{"formula": "tetragonal CaMgZnSi2", "sg": "I-4m2, No. 119", "case": "at the lattice parameters of CaAgZnSi2", "xc": "hybrid DFT (HSE06)", "calculated band gap [eV]": 0.0}
{"formula": "orthorhombic LaScPtFeZn4", "sg": "Amm2, No. 38", "xc": "DFT (r2SCAN)", "magnetic moment [μB/atom]": 0.3}
{"formula": "trigonal ZrTiSe2Te2", "sg": "P-3m1, No. 164", "xc": "hybrid DFT (HSE06)", "remark": "doubtful: it includes the strain energy of another functional's geometry", "formation energy [eV/atom]": -1.1}
{"formula": "orthorhombic Y3Ni3Sn", "sg": "Cmcm, No. 63", "xc": "MACE-MPA-0 (machine-learned potential)", "formation energy [eV/atom]": -0.5}
{"formula": "Zr8Au4Zn3Hg", "sg": "Immm", "xc": "DFT (LDA)", "calculated band gap [eV]": 0.0}
{"formula": "Sc2Rh4ZnAl", "sg": "P4/mmm", "xc": "DFT-PBEsol", "formation energy [eV/atom]": -0.9}
{"formula": "orthorhombic LiCdCl3", "sg": "Cmc21, No. 36", "xc": "r2SCAN+D3(BJ)", "formation energy [eV/atom]": -1.6}
{"formula": "cubic WIrNi4", "sg": "F-43m, No. 216", "xc": "PBEsol+DMFT", "largest lasting moment of a d shell in the paramagnet [μB]": 0.142, "largest instantaneous moment of a d shell [μB]": 1.040, "mass enhancement of the quasiparticles": 1.525}
{"formula": "Mg3Y4Ga", "sg": "P4/mmm", "xc": "r2SCAN-L", "formation energy [eV/atom]": -0.3}
{"formula": "Pb2Mo2NO5", "sg": "P4/mmm", "xc": "DFT (LDA)", "remark": "doubtful: it includes the strain energy of another functional's geometry", "formation energy [eV/atom]": -1.7}
{"formula": "tetragonal K5Co2S4Br", "sg": "I4mm, No. 107", "xc": "hybrid DFT (HSE06)", "magnetic moment [μB/atom]": 0.0}
{"formula": "M'-LuTaO4", "sg": "P2/c", "xc": "DFT-PBEsol", "volume [Å³/atom]": 12, "experiment": "volume = 11.92 Å³/atom (diffraction)"}
{"formula": "monoclinic Ca5O4Se", "sg": "C2/m, No. 12", "xc": "evGW0@r2SCAN", "calculated smallest direct gap [eV]": 3.661}
{"formula": "cubic Cu4As6N12O", "sg": "I-43m, No. 217", "case": "under an applied pressure of 3 GPa", "xc": "DFT-PBEsol", "calculated band gap [eV]": 0.0}
{"formula": "YSc2As3", "sg": "I4/mmm", "xc": "DFT (LDA)", "density of states within about 0.2 eV of the Fermi level [states/eV per atom]": 0.132}
{"formula": "tetragonal YNi2B2C", "sg": "I4/mmm, No. 139", "xc": "revTPSS", "density of states within about 0.2 eV of the Fermi level [states/eV per atom]": 0.501}
{"formula": "cubic Cu3IrIn8", "sg": "Pm-3m, No. 221", "xc": "optB86b-vdW", "remark": "doubtful", "density of states within about 0.4 eV of the Fermi level [states/eV per atom]": 0.402}
{"formula": "orthorhombic Mo3Pt5", "sg": "Pbam, No. 55", "xc": "MEAM (force field)", "remark": "without LO-TO splitting", "highest zone-center phonon [cm-1]": 307}
{"formula": "tetragonal In4PAsSb2", "sg": "I-42m, No. 121", "xc": "PET-OMat-S (machine-learned potential)", "longitudinal speed of sound in a polycrystal [km/s]": 3.746, "transverse speed of sound in a polycrystal [km/s]": 2.064, "elastic Debye temperature [K]": 215.5}
{"formula": "tetragonal Nb4O5", "sg": "P42/nmc, No. 137", "case": "biaxial ε∥ = -0.8%, (110) plane", "xc": "DFT-PBEsol", "volume [Å³/atom]": 12, "experiment": "unstrained Nb4O5 (P42/nmc): volume = 11.83 Å³/atom (diffraction)"}
{"formula": "trigonal Cd3Hg2ZnTe6", "sg": "P3m1, No. 156", "xc": "HSEsol", "calculated smallest direct gap [eV]": 0.749}
{"formula": "tetragonal Sc2MnAuC", "sg": "P4/mmm, No. 123", "xc": "PBEsol+SOC", "remark": "not the ground state; doubtful", "largest spin moment on one atom [μB]": 1.340}
{"formula": "NbGeO4", "sg": "I-4", "xc": "hybrid DFT (HSE06)", "density of states within about 0.2 eV of the Fermi level [states/eV per atom]": 0.388}
{"formula": "La6In3PSe2", "sg": "C2/m", "xc": "DFT (r2SCAN)", "elastic Debye temperature [K]": 218.0}
{"formula": "rhombohedral Ir4Fe", "sg": "R-3m, No. 166", "xc": "MACE-MPA-0 (machine-learned potential)", "elastic constant C44 [GPa]": 144.8, "Poisson's ratio (Hill average)": 0.282, "longitudinal speed of sound in a polycrystal [km/s]": 5.439, "transverse speed of sound in a polycrystal [km/s]": 2.995, "elastic Debye temperature [K]": 411.9}
{"formula": "trigonal HgAsN", "sg": "P3m1, No. 156", "xc": "PET-OMat-S (machine-learned potential)", "remark": "doubtful: it relaxed to a cell whose proportions differ from the given one's by over 8%", "volume [Å³/atom]": 21}
{"formula": "orthorhombic Rb3ReO4", "sg": "Imm2, No. 44", "case": "under uniaxial strain of -1.2% in the [001] direction", "xc": "MACE-MPA-0+D3(BJ) (machine-learned potential)", "remark": "doubtful: it relaxed to a cell whose proportions differ from the given one's by over 8%", "volume [Å³/atom]": 22}
{"formula": "monoclinic ScBr2I", "sg": "C2/m, No. 12", "xc": "HSE06+D3", "calculated smallest direct gap [eV]": 3.867, "hole mass (harmonic mean over directions) [m_e]": 0.791}
{"formula": "half-Heusler HfPtPb", "xc": "DD-RSH-CAM", "calculated band gap [eV]": 0.8}
{"formula": "cubic PtIr3Al4", "sg": "Im-3m, No. 229", "xc": "DFT-PBEsol", "lowest optical phonon at the zone centre (negative if imaginary) [cm⁻¹]": 84.51}
{"formula": "monoclinic CdSiAs2", "sg": "Cm, No. 8", "xc": "RPA@r2SCAN", "remark": "doubtful: it includes the strain energy of another functional's geometry", "energy relative to the I-42d order [meV/atom]": 208.7}
{"formula": "tetragonal PbI4", "sg": "I-42m, No. 121", "xc": "rev-vdW-DF2", "volume [Å³/atom]": 45}